Simulation summary

compound; symmetry; system; theory; remark; highest phonon wavenumber at q = 0 (without LO–TO splitting) [cm^-1]; experiment
Bi2CeLi3; P-3m1; -; DFT-r2SCAN; without LO-TO splitting; 352; -
Cu7Si; Fm-3m; +1% [110] uniaxial strain; DFT (LDA); without LO-TO splitting; 327; -
Rh2Re; Cmcm; -; SevenNet-0 (machine-learned potential); without LO-TO splitting; 192; -
B19 PdTi; -; +2.4% isotropic strain within the (100) plane; BEEF-vdW; without LO-TO splitting; 226; -
AgCu2Al; I4/mmm; -; MACE-MPA-0 (machine-learned potential); without LO-TO splitting; 249; -
ZnAgYLa; F-43m; -; AM05; without LO-TO splitting; 140; -
CuNiY; P-6m2; -; MACE-MPA-0 (machine-learned potential); without LO-TO splitting; 223; -
Ga3P2As; P3m1; -0.75% biaxial strain in the (0001) plane; DFT-PBEsol; without LO-TO splitting; 368; -
WTi; Fd-3m; keeping the VW lattice; DFT-r2SCAN; without LO-TO splitting; 286; -
GaAg2BO4; I-4; -; DFT-HSE06; without LO-TO splitting; 888; -
Na2CsP; Pmmn; -; DFT-PBEsol; without LO-TO splitting; 225; -
Nb3Ta2; Fmmm; -; DFT-HSE06; without LO-TO splitting; 166; -
YScC; P2/m; -; PET-OMat-S (machine-learned potential); without LO-TO splitting; 507; -
BeInAlSe4; I-4; -; PET-OMat-S (machine-learned potential); without LO-TO splitting; 479; -
Al3GaNb2; R-3m; 3 GPa; DFT-PBEsol; without LO-TO splitting; 557; -
SnCdAg2S4; Pm; +1.5% [100] uniaxial strain; PET-OMat-S (machine-learned potential); without LO-TO splitting; 323; -
CaAuBi; P63mc; -; DFT-r2SCAN; without LO-TO splitting; 199; -
TaInSr2O6; Fm-3m; -; PET-OMat-S (machine-learned potential); without LO-TO splitting; 840; -
MgSbTe2Br; C2/m; keeping the MgSbSe2Br lattice; DFT-HSE06; without LO-TO splitting; 344; -
AuRb2F; Cmcm; -; DFT-r2SCAN; without LO-TO splitting; 238; -
MnCaSi2O6; R-3; -3% [11-20] uniaxial strain; DFT-r2SCAN; without LO-TO splitting; 1091; -
CuAu-ordered CuGaS2; P-4m2; -; PET-OMAD-S (machine-learned potential); without LO-TO splitting; 334; CuGaS2 (chalcopyrite, I-42d): highest zone-centre phonon = 372 cm⁻¹ (Raman spectroscopy)
Hg2SSe; I41/amd; at 2 GPa; DFT-HSE06; without LO-TO splitting; 233; -
SrCa2NSb; P4/mmm; -; DFT-PBEsol; without LO-TO splitting; 316; -
In3Cu3NbTa; P4mm; -; PET-OMAD-S (machine-learned potential); without LO-TO splitting; 225; -
Mg2ScCu3; P4/mmm; -; DFT-PBEsol; without LO-TO splitting; 268; -
AgBa2As; R-3m; -; PET-OMAD-S (machine-learned potential); without LO-TO splitting; 129; -
LaThN2I; P21/m; at 2 GPa; SevenNet-0+D3(BJ) (machine-learned potential); without LO-TO splitting; 586; -
TiMoCo2; Cmmm; -; MACE-MPA-0 (machine-learned potential); without LO-TO splitting; 239; -
B20 NiSi; P213; -; PET-OMAD-S (machine-learned potential); without LO-TO splitting; 380; NiSi (Pnma): highest zone-centre phonon = 398 cm⁻¹ (film, Raman scattering at room temperature)
Na2MnSnCl6; R3; -; DFT-r2SCAN; without LO-TO splitting; 249; -
AlWN3; P21/m; -; PET-MAD-S 1.6 (machine-learned potential); without LO-TO splitting; 992; -